DFT-PBEsol gives Ni1 Ru1 Si4 (R-3m, #166) (7.5 GPa) an a-axis length of 3.802 Å, a length of lattice vector c of 19.19 Å, a ρ_calc of 5.643 g/cm3, a mean distance to the closest neighbouring atom of 2.317 Å, a shortest center-to-vertex distance in the Si coordination polyhedron of 2.290 Å and a maximum first-shell bond length around silicon of 2.849 Å. DFT-PBE gives Ir1 Mg1 P2 (R3m, #160) (3 GPa) an a-axis length of 3.834 Å, a length of lattice vector c of 19.17 Å, a ρ_calc of 5.687 g/cm3, a mean distance to the closest neighbouring atom of 2.307 Å, a shortest center-to-vertex distance in the Mg coordination polyhedron of 2.478 Å and a maximum first-shell bond length around magnesium of 2.560 Å. DFT-PBE predicts that Fe1 Mn1 O6 Sr2 (Fm-3m, #225) (7.5 GPa) has an a-axis length of 7.600 Å, a ρ_calc of 5.781 g/cm3, a mean distance to the closest neighbouring atom of 2.054 Å, a shortest center-to-vertex distance in the Mn coordination polyhedron of 1.906 Å, a maximum first-shell bond length around manganese of 1.906 Å and a relative volume change of -4.403 %. DFT-PBEsol gives Co4 Hf3 Ni2 Si6 (F222, #22) an a-axis length of 5.231 Å, a lattice parameter b of 9.619 Å, a length of lattice vector c of 15.67 Å, a ρ_calc of 8.906 g/cm3, a mean distance to the closest neighbouring atom of 2.352 Å and a shortest center-to-vertex distance in the Si coordination polyhedron of 2.222 Å. DFT-PBE gives Al1 Nd1 O3 (R-3c, #167) an a-axis length of 5.359 Å, a length of lattice vector c of 13.01 Å, a ρ_calc of 6.753 g/cm3 and a mean distance to the closest neighbouring atom of 2.007 Å. As measured, it has a = 5.339, c = 12.996 Å (diffraction) and a density of 7030 kg/m³. DFT-PBEsol predicts that As1 Cd1 N1 Sn1 (R3m, #160) has an a-axis length of 3.757 Å, a length of lattice vector c of 20.58 Å, a ρ_calc of 6.337 g/cm3 and a mean distance to the closest neighbouring atom of 2.326 Å. DFT-PBEsol gives MnNiSSe (Pmc21) (+0.5% uniaxial strain along [100]) an a-axis length of 3.743 Å, a lattice parameter b of 5.585 Å, a length of lattice vector c of 6.507 Å, a ρ_calc of 5.485 g/cm3, a mean distance to the closest neighbouring atom of 2.209 Å and a shortest center-to-vertex distance in the Se coordination polyhedron of 2.349 Å. DFT-PBEsol predicts that Cl1 In2 Sb1 (Pmn21, #31) (uniaxial [010] strain of +2%) has an a-axis length of 4.513 Å, a lattice parameter b of 9.431 Å, a length of lattice vector c of 5.452 Å, a ρ_calc of 5.537 g/cm3, a mean distance to the closest neighbouring atom of 2.709 Å and a shortest center-to-vertex distance in the In coordination polyhedron of 2.601 Å.